Simulation summary

formula & symmetry & system & theory & remark & result & observed \\
\hline
NaKNiF4 & I4mm & -1.2% biaxial strain in the (001) plane & DFT (PBEsol) & - & highest spin magnetic moment among all atomic sites 1.691 μ_B; strain energy 2.071 meV per atom; ⟨σ∥⟩ (tension positive) -1.619 GPa & - \\
RbInMn2F10 & Pmma & - & PBE+U & - & highest spin magnetic moment among all atomic sites 3.960 μ_B & - \\
Pb2ZrRuO6 & P4/mmm & - & hybrid DFT (HSE06) & - & highest spin magnetic moment among all atomic sites 1.497 μ_B & - \\
lithium manganese arsenate & Pnma & +1% uniaxial strain along [001] & hybrid DFT (HSE06) & not the ground state & highest spin magnetic moment among all atomic sites 4.263 μ_B & - \\
nickel(II) metaphosphate & P-1 & - & DFT (PBEsol) & - & highest spin magnetic moment among all atomic sites 1.580 μ_B & - \\
K3MgFe2F9 & Cmmm & - & PBE+U & - & highest spin magnetic moment among all atomic sites 3.790 μ_B & - \\
Cr2Ge2O7 & C2/m & - & PBE+U & - & highest spin magnetic moment among all atomic sites 2.940 μ_B & - \\
CdMnTe2 & R3m & - & PBE+SOC & not the ground state & highest spin magnetic moment among all atomic sites 4.343 μ_B & - \\
TaCo2 & Fd-3m & on the lattice of TaV2 & DFT (PBE) & doubtful & highest spin magnetic moment among all atomic sites 0.001 μ_B; electron spin polarization in an energy window around EF -18.11 % & - \\
LiV3Zn2O8 & C2/m & - & DFT (r2SCAN) & - & highest spin magnetic moment among all atomic sites 1.660 μ_B & - \\
Mn2PCl & R3m & - & DFT (PBE) & - & highest spin magnetic moment among all atomic sites 3.787 μ_B & - \\
Cs4CdNi3F12 & R-3m & - & PBEsol+U & - & highest spin magnetic moment among all atomic sites 1.822 μ_B & - \\
L10 MnPd & P4/mmm & +3.6% shear strain between [100] and [001] & DFT (PBE) & - & highest spin magnetic moment among all atomic sites 3.799 μ_B; strain energy 5.432 meV per atom; shearing stress 3.276 GPa & unstrained MnPd (CuAuI type, P4/mmm): ordered moment = 4.4 μB (for Mn, 298 K, neutron diffraction) \\
MnGeS2 & C2/m & -1% biaxial strain in the (001) plane & LDA (VWN)+U & - & highest spin magnetic moment among all atomic sites 4.446 μ_B & - \\
Zr11VO24 & Pmm2 & - & DFT (PBE) & - & highest spin magnetic moment among all atomic sites 0.731 μ_B & - \\
Ca2MgCr2O7 & Cmc2_1 & - & DFT (r2SCAN) & - & highest spin magnetic moment among all atomic sites 2.080 μ_B & - \\
LiMnBiF6 & P321 & - & PBE+U & - & highest spin magnetic moment among all atomic sites 4.680 μ_B & - \\
Ta7Fe6B8 & P6/m & - & DFT (PBE) & - & highest spin magnetic moment among all atomic sites 0.980 μ_B & - \\
Mg3NiO4 & Pm-3m & - & DFT-LDA & - & highest spin magnetic moment among all atomic sites 1.141 μ_B & - \\
Lu2Fe2O5 & Pbam & - & DFT (r2SCAN) & - & highest spin magnetic moment among all atomic sites 3.540 μ_B & - \\
Rb2Cr2Ni2O7 & P-31m & - & DFT (r2SCAN) & - & highest spin magnetic moment among all atomic sites 1.840 μ_B & - \\
YGeVO5 & P-1 & - & DFT (r2SCAN) & - & highest spin magnetic moment among all atomic sites 1.880 μ_B & - \\
LiGdOS & P4/nmm & +0.5% biaxial strain in the (001) plane & DFT (PBE) & - & highest spin magnetic moment among all atomic sites 6.771 μ_B; strain energy 0.317 meV per atom; ⟨σ∥⟩ (tension positive) 0.824 GPa & - \\
lead ferrotantalate & P4/mmm & +1.8% shear strain between [110] and [001] & PBE+U & not the ground state & highest spin magnetic moment among all atomic sites 4.179 μ_B & unstrained Pb2FeTaO6 (alloy, R3m): ordered moment = 3.08 μB (for Fe, 10 K, neutron powder diffraction) \\